Simulation summary

According to GGA-PBE, gray tin (tin) has a mean atomic volume of 36.8 Å³ per atom. Experimentally, it has a volume of 34.19 Å³/atom (diffraction). According to LAK, TaNb₂WCo₈ in R3m (FM) (remark: doubtful: it includes the strain energy of another functional's geometry) has a formation energy of 0.02 eV/atom.